Calculated properties

| crystal | space group | case | theory | calculated band-gap energy [eV] | experiment |
|---|---|---|---|---|---|
| tetragonal HfO2 | - | (001) biaxial strain, ε = +2% | DFT-LDA | 4.24 | unstrained HfO2 (phase not stated): band gap 5.5 eV (bulk) |
| B2 RuHf | Pm-3m | - | DFT (PBE) | 0.00 | - |
| HfO9Pb3Ti2 | P-3m1 | (10-10) biaxial strain, ε = -3% | HSEsol | 3.14 | - |
| cubic perovskite CaO3Sn | - | - | GW (G0W0 from PBE) | 3.96 | CaO3Sn (Pnma): optical gap 4.44 eV (at an unstated temperature) |